First-principles data

[r2SCAN meta-GGA] Ga7InAs8 (F-43m): average volume per atom = 23 Å³/atom
[r2SCAN+D4] orthorhombic diantimony triselenide: average volume per atom = 28 Å³/atom; vs experimental value: volume 27.09 Å³/atom (diffraction)